Calculated properties

Crystal & Space group & Case & Functional & Remark & Result & experimental value \\
\hline
WP2 & Immm & on the lattice of TaP2 & MS0 & - & electronic density of states near the Fermi level (within about 0.2 eV) 0.502 states/eV per atom & - \\
Gd2O3 & R-3c & - & HSE06 & - & formation energy -3.50 eV atom⁻¹ & Gd2O3 (Ia-3): formation enthalpy -434 kcal/mol (298 K) \\
Au2 Cs3 P2 Rb1 & No. 6 & - & r²SCAN & doubtful & average ε∞ 6.179; n∞ (orientational average) 2.486 & - \\
Ga1 Ge1 Mn1 & No. 129 & -1.6% strain applied along the [100] axis & BEEF-vdW & - & magnetic moment 0.73 μ_B/atom & unstrained Ga1 Ge1 Mn1 (Cu2Sb type, P4/nmm): saturation moment per atom 0.553 μB \\
O4 Sc1 Y1 & No. 8 & -1% (010) biaxial strain & HSE06 & - & calculated energy gap 5.51 eV & - \\
hcp Co & P63/mmc & +2% uniaxial strain along [1-100] & HSEsol & doubtful: the cells may differ in a second way, such as a distortion that only some of them made, so their differences needn't come from the stated change & electronic density of states near the Fermi level (within about 0.2 eV) 0.530 states/eV per atom; near-EF spin polarization -61.22 %; largest on-site spin moment 2.124 μ_B; strain energy per atom -65.90 meV atom⁻¹; uniaxial stress (+ tensile, − compressive) -2.687 GPa & unstrained Co (P63/mmc): ordered moment 1.71 μB (powder, for Co) \\
cobalt monosilicide & No. 62 & +1.2% (001) biaxial strain & r²SCAN & - & lattice parameter a 5.313 Å; cell parameter along the b axis 2.928 Å; lattice parameter c 5.923 Å; calculated density 6.274 g/cc; average nearest-neighbor distance ⟨dNN⟩ 2.275 Å; smallest first-neighbour distance of cobalt 2.275 Å & unstrained CoSi (cubic, P213): density 6.65 g/cm³ \\
Bi4 Hf1 Pt4 Ti2 & No. 121 & - & BEEF-vdW & - & calculated lowest direct bandgap 0.747 eV & - \\
Al2 Ca2 Se5 & No. 164 & - & MACE-MPA-0+D3(BJ) (machine-learned potential) & - & lowest Γ-point phonon frequency excluding acoustic modes (imaginary reported as negative) 33.22 cm-1 & - \\
Cd1 O5 Sn2 & No. 63 & - & r²SCAN & without LO-TO splitting & highest Γ-point phonon frequency 744 cm-1 & - \\
SrCoO6Cl & P312 & - & PBEsol & - & compression modulus 119 GPa & - \\
Bi1 Ge2 Sb1 Se5 & No. 8 & -1% strain applied along the [100] axis & evGW@r2SCAN & - & calculated energy gap 0.22 eV & - \\
Al1 Cu1 Ni1 Zn1 & No. 99 & - & HISS+SOC & - & electronic density of states near the Fermi level (within about 0.2 eV) 0.238 states/eV per atom; ⟨vF⟩ 11.49 10⁵ m/s & - \\
N5 Nb2 Ta1 & No. 36 & - & r²SCAN & - & static εr 56.5 & - \\
Ni2 O5 S7 Ta4 & No. 38 & - & HSE06 & - & largest on-site spin moment 1.008 μ_B & - \\
CdAlAsSe & R3m & - & HSEsol & - & calculated energy gap 1.84 eV & - \\
Ca1 O6 Sb2 Sn1 & No. 146 & [1-100], [0001] shear strain component = +2.25% & HSE06+BSE & - & lowest direct exciton binding energy 0.556 eV; BSE refractive index at 589 nm 2.283 & - \\
Al5 As2 In1 N4 & No. 146 & - & PBEsol & - & calculated lowest direct bandgap 1.393 eV & - \\
MgZr2Rh & P4mm & at 3 GPa & PBEsol & - & electronic density of states near the Fermi level (within about 0.2 eV) 0.477 states/eV per atom; ⟨vF⟩ 4.116 10⁵ m/s & - \\
S & P3221 & +3.6% shear strain between [1-100] and [11-20] & r2SCAN+D3(BJ) & - & lowest Γ-point phonon frequency excluding acoustic modes (imaginary reported as negative) 22.19 cm-1 & - \\
Cd4 S4 Se1 Zn1 & No. 160 & +3.6% biaxial strain parallel to (0001), zero out-of-plane strain & r²SCAN & without LO-TO splitting & highest Γ-point phonon frequency 299 cm-1 & - \\
PdSn2 & Fm-3m & - & r²SCAN & - & ρ(300 K) 12.0 μΩ·cm & - \\
Na3LiCl4 & Imm2 & - & r²SCAN & - & calculated density 1.797 g/cc; average nearest-neighbor distance ⟨dNN⟩ 2.612 Å; lattice parameter a 4.581 Å; cell parameter along the b axis 10.97 Å; lattice parameter c 8.004 Å; average distance between Li and its 5 nearest neighbours 2.610 Å & - \\
C15 ZrCo2 & - & - & r²SCAN & - & electronic density of states near the Fermi level (within about 0.2 eV) 1.217 states/eV per atom & - \\
Ga4SiO8 & C2/m & +4.5% biaxial strain in the (001) plane & mTASK & - & calculated lowest direct bandgap 3.966 eV & - \\
Au2 Mg1 Mo1 & No. 123 & keeping the MgMoIr2 lattice & r²SCAN & - & electronic density of states near the Fermi level (within about 0.2 eV) 0.399 states/eV per atom; ⟨vF⟩ 5.861 10⁵ m/s; isotropically averaged Drude plasma energy 6.042 eV; ab-plane unscreened plasma frequency 6.929 eV; (ρλ)_avg over directions 10.99 10⁻¹⁶ Ω m²; basal-plane resistivity scaling figure of merit (ρ0λ) 8.543 10⁻¹⁶ Ω m² & - \\
Br1 Cl2 F4 I1 K4 & No. 38 & - & SevenNet-0 (machine-learned potential) & - & average volume per atom 25.4 Å^3/atom & - \\
Mg2TeSe & P4/nmm & 4 + 4 superlattice & r²SCAN & - & calculated density 4.513 g/cc; average nearest-neighbor distance ⟨dNN⟩ 2.743 Å; lattice parameter a 4.059 Å; lattice parameter c 22.80 Å; average distance between Se and its 6 nearest neighbours 2.804 Å; average distance between Te and its 6 nearest neighbours 2.925 Å & - \\
KCaP & P4/nmm & - & rMGGAC & - & average electron effective mass 0.61 m0 & - \\
Mo6 Ta4 Ti1 Zr1 & No. 12 & at 7.5 GPa & r2SCAN+SOC & - & electronic density of states near the Fermi level (within about 0.4 eV) 0.949 states/eV per atom & - \\
Co1 Cr2 & No. 227 & -1.5% biaxial strain parallel to (111), zero out-of-plane strain & r²SCAN & - & average nearest-neighbor distance ⟨dNN⟩ 2.382 Å; smallest first-neighbour distance of chromium 2.249 Å; maximum distance from Cr to its first-shell neighbors 2.272 Å & - \\
Cu2 S3 Se1 Si1 Sr1 & No. 1 & - & rev-vdW-DF2 & doubtful: it includes the strain energy of another functional's geometry & formation energy -0.90 eV atom⁻¹ & - \\